DFT results

crystal & space group & system & observed & theory & mean atomic volume [A^3/atom] \\
\hline
rock-salt lanthanum phosphide & Fm-3m & - & volume 27.18 Å³/atom (diffraction) & PBE+D3 & 27.1 \\
B$_2$NAs & P-4m2 & external pressure of 3 GPa & - & r2SCAN meta-GGA & 9.4 \\
WC-type NbN & P-6m2 & -1% biaxial strain in the (11-20) plane & unstrained NbN (P-6m2): volume 10.44 Å³/atom (diffraction) & revPBE & 10.9 \\
wurtzite ZnO & P63mc & -1% biaxial strain in the (0001) plane & unstrained ZnO (P63mc): volume 11.90 Å³/atom (293 K, diffraction) & DFT (PBEsol) & 11.7 \\
c-boron phosphide & - & - & volume 11.68 Å³/atom (diffraction) & BLYP & 12.5 \\
rock-salt scandium antimonide & Fm-3m & external pressure of 1.5 GPa & ScSb (Fm-3m) at ambient pressure: volume 25.14 Å³/atom (diffraction) & r2SCAN meta-GGA & 24.9 \\
Ca$_2$Si (dicalcium silicide) & Fm-3m & - & - & DFT (PBE) & 30.6 \\
ScAlN$_2$ & P-4m2 & -1.6% (001) biaxial strain & - & DFT (PBEsol) & 12.1 \\
Ti$_2$PtAl & P4/mmm & - & - & MACE-MPA-0 (machine-learned potential) & 16.0 \\
Ga2InN3 & I-4m2 & - & - & PET-OMAD-S (machine-learned potential) & 12.7 \\
OsO2 & P42/mnm & +1% biaxial strain in the (001) plane & unstrained OsO2 (P42/mnm): volume 10.75 Å³/atom (diffraction) & r2SCAN meta-GGA & 10.8 \\
Na & Im-3m & - & volume 37.98 Å³/atom (78 K, diffraction) & DFT (PBE) & 36.3 \\
rock-salt SrS & Fm-3m & - & volume 27.26 Å³/atom (diffraction) & DFT (PBE) & 27.8 \\
C15 CaPd$_2$ & Fd-3m & - & - & DFT-LDA & 17.7 \\
BeZn$_2$S$_2$Se & P3m1 & -1.5% (0001) biaxial strain & - & PET-OMat-S (machine-learned potential) & 18.9 \\
Ge3Si & P-4m2 & - & - & Tersoff (force field) & 21.9 \\
CoAs & P63/mmc & - & CoAs (Cmcm): volume 13.43 Å³/atom (diffraction) & MACE-MPA-0 (machine-learned potential) & 13.9 \\
zinc-blende ZnS & F-43m & +2% uniaxial strain along [110] & unstrained ZnS (F-43m): volume 19.09 Å³/atom (diffraction) & Stillinger-Weber (force field) & 19.9 \\
Ga2BAs3 & I-4m2 & - & - & DFT (PBE) & 20.3 \\
K3AuO & Pm-3m & - & volume 28.78 Å³/atom (diffraction) & r2SCAN meta-GGA & 28.6 \\
TiWGe & R3m & - & - & r2SCAN meta-GGA & 16.0 \\
AlBAs$_2$ & R3m & - & - & MACE-MPA-0 (machine-learned potential) & 18.9 \\
B2 IrAl & Pm-3m & - & - & r2SCAN meta-GGA & 13.4 \\
TaNbN & P4/nmm & - & - & PET-OMAD-S (machine-learned potential) & 12.9 \\
Mo$_3$Ag & Pm-3m & - & - & WC & 15.5 \\
Lu (lutetium) & P6$_3$/mmc & - & volume 29.50 Å³/atom (diffraction) & DFT (PBEsol) & 27.5 \\
NiI (nickel monoiodide) & Fm-3m & - & - & DFT-LDA & 18.9 \\
antifluorite potassium telluride & - & - & volume 45.15 Å³/atom (diffraction) & PET-OMAD-S (machine-learned potential) & 44.2 \\
LiC & Immm & external pressure of 4 GPa & LiC (Immm) at ambient pressure: volume 11.99 Å³/atom (diffraction) & PET-OMat-S+D3(BJ) (machine-learned potential) & 10.3 \\
BN (boron nitride) & P-6m2 & -4.5% (0001) biaxial strain & unstrained BN (F-43m): volume 5.91 Å³/atom (diffraction) & DFT-LDA & 7.6 \\
InGaAlP$_3$ & P3m1 & [0001] axis strained uniaxially by +1.6% & - & PET-OMAD-S+D3(BJ) (machine-learned potential) & 21.5 \\
AlB$_2$N$_3$ & I-4m2 & +0.8% (001) biaxial strain & - & revPBE & 7.6 \\